Calculated properties

* clinopyroxene CaFeSi2O6, ↑↓↑↓ spin stacking of (001) planes: PBEsol volume 11 Å³/atom [experiment: CaFeSi2O6 (C2/c): volume = 11.25 Å³/atom (diffraction)]
* intermetallic MgTi3Ru4 (space group No. 166), -1% isotropic strain within the (0001) plane: HSE06 calculated band gap 0.0 eV
* Sr2OPo (space group P4/nmm): mBJ CBM effective mass 0.39 m_0
* PuMg2 (space group Fd-3m): LDA (remark: without LO-TO splitting) maximum zone-center phonon frequency (no LO-TO splitting) 366 cm⁻¹